Within DFT (r2SCAN), the (001) surface of AlWCl8 (Cmcm) is found to have an E_surf of 0.03 J/m2.
Ag₂MgGeS₄ (I-4, No. 82) was studied in G₀W₀@r2SCAN (with r2SCAN's spin-orbit coupling added), where its calculated lowest direct energy gap at the G0W0 level including spin–orbit interaction equals 2.65 eV and its calculated G0W0+SOC direct–fundamental gap difference equals 0.00 eV.
Within HISS, chalcopyrite CuGaS₂ (I-42d, No. 122) is found to have a calculated HISS band gap of 2.72 eV and a calculated HISS minimum direct gap minus fundamental gap of 0.00 eV. When it is measured, the band gap is 2.43 eV (chalcopyrite).
Within r2SCAN+rVV10, LiGdCuTe₄ (P4/nmm, No. 129) is found to have an elongation ratio of the Wulff shape of 1, a Wulff shape flatness of 2.83, a Wulff area ratio A_{hkl}/A_total for the dominant form of 59 %, a mean specific surface energy of the Wulff polyhedron of 0.32 J/m2 and a nanoparticle formation energy (size 5 nm) of -0.762 eV atom⁻¹.
Within DFT (r2SCAN), CaMn₂O₄ (Pbcm, No. 57) is found to have a V/N of 10.8 A^3/atom. In experiments on CaMn2O4 (Pbcm), the volume is 10.82 Å³/atom (20 K, diffraction).
Nb₄O₅ (P4₂/nmc, No. 137) was studied in DFT (r2SCAN), where its calculated smallest valence-to-conduction band separation at the same k-point equals 0.39 eV.
Within DFT (r2SCAN), Hf₃O₃N₂ (Cmcm, No. 63) is found to have a self-trapped electron level depth of 0.65 eV, an energy gain on self-trapping of an excess electron of 0.12 eV and a self-trapping energy EST of an electron polaron on a metal or metalloid atom of 0.12 eV.
Within r2SCAN+rVV10, La₂Rh₂In (P4/mbm, No. 127) is found to have a K0 of 90 GPa.
Within DFT (r2SCAN), the (11-20) surface of Hf6CoGa2 (P-62m) (remark: on the first side of (11−20), next to Hf) is found to have a dissociation barrier of adsorbed H₂ (r2SCAN) of 0.06 eV, an adsorption energy ΔE_ads of H₂ dissociated into neighboring fragments, calculated with r2SCAN of -2.53 eV and a TS energy for H₂ bond scission calculated with the r2SCAN meta-GGA of -0.37 eV.
TiW2Re (F-43m) was studied in DFT (r2SCAN), where its K0 equals 285 GPa.
O vacancy in Ba3Sc2MoO9 (P-3m1) was studied in the study of a defect (r2SCAN, against HSE06's band edges, with one trapped carrier's self-interaction removed), where its defect formation enthalpy at mid-gap EF under the growth conditions most favourable to the defect equals -1.67 eV.
bcc Na was studied in DFT (r2SCAN), where its elastic shear modulus equals 3 GPa and its Young's modulus equals 8 GPa. When it is measured, the shear modulus is 2.53 GPa (bcc, 298 K) and the Young's modulus is 3.9 GPa (polycrystal, 295 K, nanoindentation).